SCAN+rVV10 predicts that HfSn2Se6 [C2/m] has an average volume per atom of 26.3 A^3/atom.
r2SCAN meta-GGA predicts that Ga₂MgTe₄ [No. 111] has an average volume per atom of 32.5 A^3/atom.
DFT (PBEsol) gives ordered PbSe₀.₅Te₀.₅ [No. 166] (-1.5% (0001) biaxial strain) an average volume per atom of 30.4 A^3/atom.
r2SCAN meta-GGA predicts that Zn₂OS [No. 122] (-3.6% (100) biaxial strain) has an average volume per atom of 14.9 A^3/atom.
SevenNet-l3i5 (machine-learned potential) gives B20 AlPd an average volume per atom of 14.8 A^3/atom.
MACE-MPA-0 (machine-learned potential) gives MnNi5 [Cmmm] an average volume per atom of 11.3 A^3/atom.
MACE-MPA-0 (machine-learned potential) predicts that cubic perovskite YbCsCl₃ has an average volume per atom of 32.2 A^3/atom.
PET-MAD-S 1.6 (machine-learned potential) gives ZrScSi₂As₂ [No. 99] an average volume per atom of 18.3 A^3/atom.
r2SCAN+SOC predicts that Hf3Mo [Immm] has an average volume per atom of 20.3 A^3/atom.
r2SCAN meta-GGA predicts that Bi₂Ca₂O₇ [No. 12] has an average volume per atom of 17.4 A^3/atom.
r2SCAN meta-GGA predicts that Al₃B₂NP₄ [No. 160] has an average volume per atom of 14.7 A^3/atom.
DFT (PBEsol) predicts that NbPbP₂O₈ [No. 12] has an average volume per atom of 13.8 A^3/atom.
r2SCAN+SOC predicts that Ca2AgZn3 [R-3m] has an average volume per atom of 20.1 A^3/atom.
HSE06 hybrid DFT gives AlNiCo₂Ti₂ [No. 10] an average volume per atom of 12.5 A^3/atom.
SevenNet-l3i5 (machine-learned potential) gives BiLaNa₂S₄ [No. 10] an average volume per atom of 25.2 A^3/atom.
r2SCAN meta-GGA gives B₃N₂P [No. 21] an average volume per atom of 7.7 A^3/atom.
BLYP gives GaHg₂AuS₄ [No. 121] an average volume per atom of 26.4 A^3/atom.
vdW-DF-C09 gives ordered LiAgSe₀.₇₅S₀.₂₅ [No. 8] an average volume per atom of 19.4 A^3/atom.
HSE06 hybrid DFT gives ordered Si₀.₅Sn₀.₅ [No. 187] (at 1.5 GPa) an average volume per atom of 26.4 A^3/atom.
HSE12s predicts that Sn2InN [R-3m] has an average volume per atom of 20.6 A^3/atom.
DFT (PBEsol) gives Au₂Cs₃Br [No. 71] an average volume per atom of 45.8 A^3/atom.
optB88-vdW predicts that SiGe₂ [No. 44] has an average volume per atom of 22.9 A^3/atom.
DFT (PBEsol) gives ZnAu₂Sc₂Al₃ [No. 115] an average volume per atom of 16.9 A^3/atom.
PET-OMAD-S+D3(BJ) (machine-learned potential) gives ordered Mg₀.₅Cd₀.₂₅Zn₀.₂₅Se [No. 38] an average volume per atom of 24.8 A^3/atom.
r2SCAN meta-GGA gives InCu₂ [No. 15] an average volume per atom of 14.8 A^3/atom.
r2SCAN+rVV10 gives B1 aluminium nitride (-2% (110) biaxial strain) an average volume per atom of 7.9 A^3/atom. In the lab, unstrained AlN (P63mc) shows a volume of 10.43 Å³/atom (diffraction).
HISS gives Pb₃STe₂ [No. 164] an average volume per atom of 31.4 A^3/atom.
SevenNet-0 (machine-learned potential) predicts that HgPb₆Se₇ [No. 139] has an average volume per atom of 29.5 A^3/atom.
SevenNet-l3i5 (machine-learned potential) predicts that Ga₃RuMg₂ [No. 166] (-3% (0001) biaxial strain) has an average volume per atom of 16.3 A^3/atom.
PET-MAD-S 1.6 (machine-learned potential) predicts that VLuN₂ [No. 194] has an average volume per atom of 10.6 A^3/atom.
HSE06+D3(BJ) gives Cr2CP2 [R-3m] an average volume per atom of 10.2 A^3/atom.
r2SCAN+D3(BJ)-ATM predicts that Sc₃La₂P₄As [No. 44] has an average volume per atom of 22.7 A^3/atom.